First-principles data

Crystal, Symmetry, Theory, Remark, Result, lab value
monoclinic Ba6P2NF3, "C2/m, no. 12", hybrid DFT (HSE06), -, calculated minimum vertical gap between the valence and conduction bands 1.71 eV; calculated fundamental gap including spin–orbit effects 1.71 eV, -
monoclinic VO3, "C2/m, no. 12", hybrid DFT (HSE06), -, calculated minimum vertical gap between the valence and conduction bands 2.04 eV, -
trigonal Cd2Ba3Li2As4, "P-3m1, no. 164", hybrid DFT (HSE06), -, calculated minimum vertical gap between the valence and conduction bands 1.03 eV; calculated fundamental gap including spin–orbit effects 0.91 eV, -
cubic Ba2YbCmO6, "Fm-3m, no. 225", hybrid DFT (HSE06), -, calculated minimum vertical gap between the valence and conduction bands 0.75 eV, -
monoclinic C12H8FeN2, "P21/m, no. 11", hybrid DFT (HSE06), -, calculated minimum vertical gap between the valence and conduction bands 4.37 eV; calculated fundamental gap including spin–orbit effects 4.36 eV, -
orthorhombic Mo2PrTlO8, "Pbcn, no. 60", hybrid DFT (HSE06), 4f levels left out, calculated minimum vertical gap between the valence and conduction bands 4.52 eV; calculated fundamental gap including spin–orbit effects 4.34 eV; calculated minimum direct band gap with spin-orbit coupling 4.50 eV, -
monoclinic ReNaK2Cs2O6, "C2/m, no. 12", DFT (r2SCAN), -, calculated minimum vertical gap between the valence and conduction bands 2.49 eV; calculated fundamental gap including spin–orbit effects 2.45 eV, -
Janus SnSeS, "P3m1, no. 156", hybrid DFT (HSE06), -, calculated minimum vertical gap between the valence and conduction bands 2.19 eV; calculated fundamental gap including spin–orbit effects 1.48 eV; calculated minimum direct band gap with spin-orbit coupling 2.06 eV, "SnSeS (alloy, P-3m1): band gap = 1.59 eV (nanostructure, diffuse reflectance)"
orthorhombic Cr2Bi6O15, "Ccc2, no. 37", hybrid DFT (HSE06), -, calculated minimum vertical gap between the valence and conduction bands 3.49 eV; calculated fundamental gap including spin–orbit effects 3.47 eV; calculated minimum direct band gap with spin-orbit coupling 3.49 eV, -
kermesite (Sb2OS2), -, GW (G0W0 from r2SCAN), -, calculated minimum vertical gap between the valence and conduction bands 2.21 eV; quasiparticle weight at the valence band maximum 0.76; CBM quasiparticle weight Z 0.79; calculated fundamental gap including spin–orbit effects 2.16 eV; calculated minimum direct band gap with spin-orbit coupling 2.16 eV, -
monoclinic AuCs3HF, "P21/m, no. 11", hybrid DFT (HSE06), -, calculated minimum vertical gap between the valence and conduction bands 3.11 eV; calculated fundamental gap including spin–orbit effects 3.04 eV; calculated minimum direct band gap with spin-orbit coupling 3.05 eV, -
triclinic PuCuLi2Cl8, "P-1, no. 2", r2SCAN+rVV10, -, calculated minimum vertical gap between the valence and conduction bands 1.04 eV; calculated fundamental gap including spin–orbit effects 1.14 eV, -
orthorhombic Cs5SiP3, "Pnma, no. 62", hybrid DFT (HSE06), -, calculated minimum vertical gap between the valence and conduction bands 1.76 eV; calculated fundamental gap including spin–orbit effects 1.51 eV, -
tetragonal Ni6LiO6F, "I4/mmm, no. 139", hybrid DFT (HSE06), -, calculated minimum vertical gap between the valence and conduction bands 4.86 eV, -
cubic CoSbTe, "P213, no. 198", hybrid DFT (HSE06), -, calculated minimum vertical gap between the valence and conduction bands 0.91 eV; calculated fundamental gap including spin–orbit effects 0.82 eV; calculated minimum direct band gap with spin-orbit coupling 0.88 eV, -
tetragonal TcRb2IBr5, "I4mm, no. 107", hybrid DFT (HSE06), -, calculated minimum vertical gap between the valence and conduction bands 2.29 eV, -
monoclinic Tl5Br2F3, "C2/m, no. 12", hybrid DFT (HSE06), -, calculated minimum vertical gap between the valence and conduction bands 3.17 eV; calculated fundamental gap including spin–orbit effects 2.90 eV; calculated minimum direct band gap with spin-orbit coupling 2.98 eV, -
triclinic LiNa3TeO5, "P-1, no. 2", hybrid DFT (HSE06), -, calculated minimum vertical gap between the valence and conduction bands 4.40 eV; calculated fundamental gap including spin–orbit effects 4.31 eV; calculated minimum direct band gap with spin-orbit coupling 4.40 eV, -
defect chalcopyrite Ga2MnS4, -, GW (G0W0 from r2SCAN), -, calculated minimum vertical gap between the valence and conduction bands 3.99 eV; calculated fundamental gap including spin–orbit effects 3.98 eV; quasiparticle weight at the valence band maximum 0.75; CBM quasiparticle weight Z 0.75, "band gap = 3.47 eV (single crystal, in the basal plane, spectroscopic ellipsometry)"
LiCu3O2, Ibam, DFT (r2SCAN), -, calculated minimum vertical gap between the valence and conduction bands 0.94 eV, -
hexagonal Ca7H12Br2, "P-6, no. 174", hybrid DFT (HSE06), -, calculated minimum vertical gap between the valence and conduction bands 4.92 eV; calculated fundamental gap including spin–orbit effects 4.65 eV, -
cubic Zn3MgSe4, "P-43m, no. 215", GW (G0W0 from r2SCAN), -, calculated minimum vertical gap between the valence and conduction bands 3.06 eV; quasiparticle weight at the valence band maximum 0.78; CBM quasiparticle weight Z 0.81; calculated fundamental gap including spin–orbit effects 2.94 eV; calculated minimum direct band gap with spin-orbit coupling 2.94 eV, -
MnV3O8, Cm, hybrid DFT (HSE06), -, calculated minimum vertical gap between the valence and conduction bands 1.52 eV, -
monoclinic UH2I2Cl2, "C2/m, no. 12", hybrid DFT (HSE06), -, calculated minimum vertical gap between the valence and conduction bands 3.08 eV, -
monoclinic ScYSe3, "C2, no. 5", hybrid DFT (HSE06), -, calculated minimum vertical gap between the valence and conduction bands 2.27 eV; calculated fundamental gap including spin–orbit effects 1.37 eV, -
triclinic LaTaO6Te, "P-1, no. 2", hybrid DFT (HSE06), -, calculated minimum vertical gap between the valence and conduction bands 4.91 eV; calculated fundamental gap including spin–orbit effects 4.85 eV; calculated minimum direct band gap with spin-orbit coupling 4.87 eV, -
rhombohedral HfCr2MgS6, "R3, no. 146", hybrid DFT (HSE06), -, calculated minimum vertical gap between the valence and conduction bands 1.80 eV; calculated fundamental gap including spin–orbit effects 1.47 eV, -
Li2NiO3, C2/m, hybrid DFT (HSE06), -, calculated minimum vertical gap between the valence and conduction bands 3.17 eV; calculated fundamental gap including spin–orbit effects 2.88 eV, -
monoclinic Rb3GeSe3, "C2/m, no. 12", hybrid DFT (HSE06), -, calculated minimum vertical gap between the valence and conduction bands 2.80 eV; calculated fundamental gap including spin–orbit effects 2.70 eV, -
tetragonal Bi2CdMgCs2, "P-4m2, no. 115", r2SCAN+rVV10, -, calculated minimum vertical gap between the valence and conduction bands 0.35 eV; calculated fundamental gap including spin–orbit effects 0.00 eV, -
Bi3TaO7, C2221, DFT (r2SCAN), -, calculated minimum vertical gap between the valence and conduction bands 2.86 eV; calculated fundamental gap including spin–orbit effects 2.35 eV, -
trigonal PdLiKF6, "P312, no. 149", hybrid DFT (HSE06), -, calculated minimum vertical gap between the valence and conduction bands 4.66 eV; calculated fundamental gap including spin–orbit effects 4.56 eV, -